First-principles data

Ba₃O₈Ta₂ (R3̄m) by r²SCAN shifted to the HSE06 gap → ordinary index n_o at 589 nm (E ⊥ c) 1.90, refractive index for 589 nm light polarised parallel to the c-axis 1.92
Ti6Nb2Mo (P-3m1) by r²SCAN → average Bader volume of Ti 13.4 Å³, average Bader volume of Nb 23.0 Å³, average Bader volume of Mo 28.1 Å³
Ca₂P₄PuU (P2/m) by r²SCAN → N(E_F) including spin-orbit coupling 0.52 per eV per atom
HfMgPtRh (F4̄3m) by r²SCAN → cell volume per atom 16 Å^3/atom
GeIn₃PtRhY₃ (P6̄) by r²SCAN → In quadrupolar coupling constant C_Q (absolute value) 225 MHz, maximum indium nuclear quadrupole resonance (NQR) frequency 37.5 MHz, V_zz at the Ge nucleus -10.6 ×10²¹ V/m², EFG asymmetry (Ge) 0.00, Ge quadrupolar coupling constant C_Q (absolute value) 50.1 MHz, maximum germanium nuclear quadrupole resonance (NQR) frequency 8.34 MHz
LiO₃PuRb (P2₁/m) by r²SCAN → nearest-neighbour Li–O distance 1.90 angstrom, nearest-neighbour Pu–O distance 2.12 angstrom, nearest-neighbour Rb–O distance 2.98 angstrom
LaRh2Pt (R-3m) by r²SCAN → G 59.3 GPa, Young's modulus 159 GPa, ν 0.34, calculated density 12.1 g/cm3, B 165 GPa, elastic anisotropy (universal index) 0.53
TiVAt6 (P-31m) by r²SCAN+rVV10 → electron mass m* in the basal (ab) plane 2.1 m_e, electron effective mass m_e* along the c direction 1.6 m_e
BiHfPZr (P6₃mc) by r²SCAN → bare intraband plasma frequency ħω_p 2.47 eV, unscreened plasma energy (minimum over polarisation directions) 2.34 eV, lowest volume plasmon energy E_p 18.27 eV, solar absorptance of an opaque sample 48 %, luminous transmittance of a 10 nm thick film 27 %, width of the hyperbolic region 0.00 eV
AgNi₃Ti₈ (P4/mmm) by r²SCAN → ρλ product along the least favorable axis 27.3 ×10⁻¹⁶ Ω m²
Ba2InPuO6 (P-1) by r²SCAN → local magnetic moment on Pu 2.74 μ_B
BiMg₂Pd₈ (C2/m) by r²SCAN → nearest-neighbour Mg–Pd distance 2.69 angstrom, NN Pd–Pd separation 2.72 angstrom, nearest-neighbour Pd–Bi distance 2.75 angstrom
Cl₆Rb₂Si (Fm3̄m) by HSE → theoretical E_g^dir 4.43 eV, theoretical band gap with SOC 4.41 eV
LaRuZn₂ (P2₁/m) by r²SCAN → N(E_F) 0.63 per eV per atom
Ba₅In₄S₇Te₄ (Imm2) by HSE → theoretical band-gap energy 2.0 eV; vs expt.: band gap 2.13 eV (optical absorption edge)
Ti3Ir2CuGaAl2 (Amm2) by r²SCAN → μ_0M_s 0.007 T, spin polarization at E_F -26 %